MACE-MPA-0 (machine-learned potential) predicts that PbCdS2 (P3m1) has a volume of 30.8 Å³/atom.

DFT (r2SCAN) gives Hf2ZrNbO8 (R3m) a volume of 10.7 Å³/atom.

DFT (PBEsol) predicts that BiScAl2O6 (I-42m) (at 16 gigapascals) has a volume of 9.4 Å³/atom.

DFT (r2SCAN) predicts that ordered Ca0.5Sr0.5TiO3 (P4mm) has a volume of 11.8 Å³/atom.

PET-OMat-S+D3(BJ) (machine-learned potential) predicts that ordered Mg0.5Zn0.5O (P4/mmm) (-1.5% (001) biaxial strain) has a volume of 9.5 Å³/atom.

DFT (PBEsol) gives PbAl2HfO6 (Imm2) a volume of 10.4 Å³/atom.

DFT (PBE) predicts that Ta3WC2N2 (Cm) has a volume of 11.0 Å³/atom.

DFT (PBEsol) gives Sn3N4 (I-43d) (at 20 gigapascals) a volume of 11.2 Å³/atom.

DFT (PBEsol) predicts that AuCo2BiO4 (C2/m) (-2% (001) biaxial strain) has a volume of 11.7 Å³/atom.

DFT (PBEsol) predicts that Pb3Zr2O7 (I4/mmm) has a volume of 14.9 Å³/atom.

DFT (r2SCAN) predicts that hcp Ru (P63/mmc) has a volume of 13.6 Å³/atom. Experiment gives Ru (P63/mmc) a volume of 13.57 Å³/atom (diffraction).

DFT (PBEsol) predicts that cubic perovskite CaHfO3 has a volume of 13.4 Å³/atom.

MACE-MPA-0 (machine-learned potential) gives Pd3PtGe2Si2 (Pm) a volume of 15.7 Å³/atom.

DFT (PBEsol) predicts that ZnCl2 (Pna21) (-2.4% uniaxial strain along [010]) has a volume of 25.0 Å³/atom. When unstrained ZnCl2 (P21/c) is measured, the volume is 25.33 Å³/atom (diffraction).

WC gives Sr2HfSnO6 (I4/m) a volume of 13.5 Å³/atom.

DFT (PBE) gives lead-tin yellow type I (Pb2SnO4) (P4_2/mbc) a volume of 18.4 Å³/atom.

DFT (r2SCAN) gives GaLuO3 (R3) a volume of 11.9 Å³/atom.

PBE+U gives Sr3CoRuO6 (C2/c) a volume of 13.8 Å³/atom.

DFT (PBEsol) gives Au3In2 (P-3m1) a volume of 20.7 Å³/atom.

DFT (PBEsol) predicts that CaLa2ZrO6 (P21/c) has a volume of 14.3 Å³/atom.

DFT (PBE) gives ordered Sn1.5Ge1.5N4 (P-6) (+1% (0001) biaxial strain) a volume of 14.9 Å³/atom.

DFT (PBE) predicts that hcp Hf (P63/mmc) has a volume of 22.6 Å³/atom. As measured, Hf (P63/mmc) has a volume of 22.35 Å³/atom (diffraction).

revPBE predicts that B2 CoGa (Pm-3m) has a volume of 12.3 Å³/atom. In experiments on it, the volume is 11.98 Å³/atom (diffraction).

MACE-MPA-0 (machine-learned potential) gives LiZnF3 (Cmcm) a volume of 10.9 Å³/atom.